{"formula": "monoclinic PbSnO2", "sg": "P2_1/m", "case": "two-dimensional structure, 2 monolayers", "xc": "r2SCAN+rVV10", "valence band maximum below the vacuum level [eV]": 4.4}
{"formula": "2H-WSSe", "sg": "P63mc", "case": "sheet, 3 layers", "xc": "r2SCAN+rVV10", "remark": "doubtful", "conduction band minimum below the vacuum level [eV]": 5.4}
{"formula": "orthorhombic SrCu2O3(100) slab", "sg": "Cmmm", "case": "3.9 Å thick", "xc": "r2SCAN", "valence band maximum below the vacuum level [eV]": 4.5}
{"formula": "trigonal Ta2TiC3", "sg": "P-3m1", "case": "point defect N_C (next to 3 Ta and 3 Ti), substitution level 1/12", "xc": "PBEsol", "electronic density of states near the Fermi level (within about 0.4 eV) [states/eV per atom]": 0.327}
{"formula": "monoclinic Hf4Ti4C5", "sg": "C2/m", "xc": "SevenNet-l3i5 (machine-learned potential)", "G_Hill [GPa]": 79.53, "isotropic Young's modulus in the Voigt–Reuss–Hill (VRH) scheme [GPa]": 205.7, "maximum zone-centre vibrational frequency of the computational cell [cm⁻¹]": 715.9, "formation energy referenced to the R-3m phases of Hf8C5 and Ti8C5 [meV atom⁻¹]": 44.18, "Poisson's ratio from the Hill-averaged bulk and shear moduli": 0.293, "longitudinal sound velocity vl (polycrystalline) [km/s]": 5.556}
{"formula": "rhombohedral Ga2TeSe", "sg": "R3m", "case": "two-dimensional structure, 3 monolayers", "experiment": "GaTe0.5Se0.5 (alloy, monoclinic, C2/m): band gap = 1.8 eV (nanostructure, photoluminescence)", "xc": "HSE06@PBE", "theoretical bandgap [eV]": 1.3}
{"formula": "tetragonal HfTi4N5", "sg": "I4/m", "xc": "MACE-MPA-0 (machine-learned potential)", "stiffness matrix element C44 [GPa]": 122.1, "Poisson's ratio from the Hill-averaged bulk and shear moduli": 0.257}
{"formula": "trigonal In3Ga2AlP6", "sg": "P3m1", "case": "point defect Va_P^0 (site 5 of 6), 36-atom cell, μi = μi(pure element)", "xc": "PBEsol", "E_form [eV]": 2.3}
{"formula": "tetragonal Hf3TiC4", "sg": "P4/mmm", "xc": "PBEsol", "lattice parameter along the a axis [Å]": 3.215, "lattice parameter c [Å]": 9.060, "theoretical density [g/cc]": 11.20, "mean NN distance [Å]": 2.222, "minimum interatomic distance [Å]": 2.198}
{"formula": "Janus SnSSe", "case": "two-dimensional structure, 2 monolayers", "xc": "LDA", "theoretical direct band gap [eV]": 1.137}
{"formula": "ScAlN2", "sg": "R3m", "case": "(11-20) surface, 11.5 Å film", "xc": "r2SCAN", "surface formation energy [J m-2]": 1.5}
{"formula": "Mg4Zn2O5Cl", "sg": "P3m1", "case": "far pair", "xc": "MACE-MPA-0 (machine-learned potential)", "remark": "doubtful: the cells may differ in a second way, such as a distortion that only some of them made, so their differences needn't come from the stated change", "binding energy Eb of the defect pair (negative for attraction) [eV]": 1.867}